Task: estimate the r²SCAN result for ordered Al0.5Ga0.5N (space group P-4m2) (SL with (m, n) = (4, 4)).
Answer: volume 11 Å³/atom

Q: What does PET-MAD-S 1.6 (machine-learned potential) give for BiLiCs2 (space group Cmcm)?
A: The formation energy is -0.5 eV/atom.

Measurements on Ni0.5Mn0.5Al (alloy, Pm-3m) find a saturation moment per atom of 0.385 μB (4 K, vibrating sample magnetometry).
Task: estimate the PBE+D2 result for NiMnAl2 (space group P4/mmm).
Answer: net magnetic moment 0.5 μB/atom

Q: What does r²SCAN give for CuNiCo2 (space group P2/m)?
A: The density of states within about 0.4 eV of the Fermi level is 0.906 states/eV per atom, the spin polarisation near the Fermi level is -70.15 % and the largest spin moment on one atom is 1.908 μB.

Q: What does r²SCAN+D4 give for a 2D sheet of ordered In0.5Ga0.5Te (bilayer, one layer rotated by 180°, Te directly above Te) (remark: doubtful)?
A: The electron affinity is 3.8 eV.

Q: What does r²SCAN give for NaLiTeSe (space group P3m1) (4 + 4 superlattice)?
A: The formation energy is -0.9 eV/atom.

Q: What does r²SCAN give for a 2D sheet of WSeTe?
A: The theoretical band gap is 1.6 eV.

Q: What does PBEsol give for AlInYN3 (space group P3m1)?
A: The volume is 12 Å³/atom.

Q: What does PBE0@PBE give for ZnMgPI (space group Pm) (SL with (m, n) = (3, 3))?
A: The theoretical band gap is 2.5 eV.

Task: estimate the LDA result for ordered Sn0.5Ge0.5Se (space group Cm).
Answer: volume 24 Å³/atom

Task: estimate the PET-MAD-S 1.6 (machine-learned potential) result for ordered Cd0.75Zn0.25S0.5Se0.5 (space group Pm).
Answer: formation energy -0.8 eV/atom

Task: estimate the PBE result for Co2Rh2Ru2TiTa (space group Pmmm) (SL with (m, n) = (2, 2)).
Answer: formation energy -0.3 eV/atom

Task: estimate the PET-OMat-S (machine-learned potential) result for AgCuIn2Se2S2 (space group P-4) (2 + 2 superlattice).
Answer: formation energy -0.4 eV/atom

Q: What does LDA give for NiCo2Fe (space group P4/mmm)?
A: The net magnetic moment is 1.6 μB/atom.

Task: estimate the PBEsol result for ordered Sc0.5In0.5BN2 (space group P3m1) (SL with (m, n) = (2, 2)).
Answer: theoretical band gap 0.4 eV

Q: What does PET-OMat-S (machine-learned potential) give for PbHfN2 (space group Ima2)?
A: The formation energy is -0.7 eV/atom.

Task: estimate the BLYP result for CoMnLa2Ge2 (space group P-4m2) (remark: doubtful: the average over energy may be far from the value at the Fermi level itself, and can even change the other way).
Answer: density of states within about 0.4 eV of the Fermi level 0.886 states/eV per atom and spin polarisation near the Fermi level -23.02 %

Task: estimate the PBEsol result for ordered SnTe0.25S0.25Se0.5 (space group P4/mmm) (SL with (m, n) = (3, 3)) (remark: doubtful: differences from other cells or methods may come from unequal k-meshes, smearings or other settings).
Answer: volume 28 Å³/atom

Q: What does PBEsol give for Si3GeSn2 (space group I-4m2)?
A: The lattice constant a is 4.129 Å, the lattice constant c is 17.58 Å, the density is 4.369 g/cm³, the mean distance to the nearest neighbour is 2.512 Å and the mean distance from Ge to its 4 nearest neighbours is 2.454 Å.

Task: estimate the PBEsol result for ordered RhSi0.5Ge0.5 (space group Pmc21) (SL with (m, n) = (1, 1)).
Answer: theoretical band gap 0.0 eV

Task: estimate the PBE+D3(BJ) result for a 2D sheet of InPN2 (parallel bilayer, N-on-In stacking).
Answer: density of states within about 0.2 eV of the Fermi level 0.217 states/eV per atom and binding energy of the two layers 0.369 J/m²

Task: estimate the PBE0@PBE result for a 2D sheet of BiSnSbS4.
Answer: theoretical band gap 1.5 eV

Task: estimate the PET-MAD-S 1.6 (machine-learned potential) result for Ba2F2BrCl (space group P4mm) (SL with (m, n) = (1, 1)).
Answer: volume 25 Å³/atom

Task: estimate the LDA result for CdPb3Se4 (space group C2/m).
Answer: volume 26 Å³/atom